How well do first-principles methods describe Ti3Ni4 (R-3)?

Lattice constant c: lab: 5.077 Å (diffraction); 5.058 Å (293 K, diffraction) | calculated: PBE 5.049 Å; r2SCAN 5.01 Å
Lattice constant a: lab: 11.24 Å (diffraction); 11.177 Å (293 K, diffraction) | calculated: r2SCAN 11.16 Å; PBE 11.26 Å
Volume: lab: 13.03 Å³/atom (293 K, diffraction); 13.23 Å³/atom (diffraction) | calculated: PET-OMAD-S (machine-learned potential) 12.66 Å³/atom; PBEsol 12.64 Å³/atom; r2SCAN 12.85 Å³/atom; PET-OMat-S (machine-learned potential) 13.1 Å³/atom; MACE-MPA-0 (machine-learned potential) 13.25 Å³/atom; EAM (force field) 13.73 Å³/atom; MEAM (force field) 12.73 Å³/atom; PBE 13.19 Å³/atom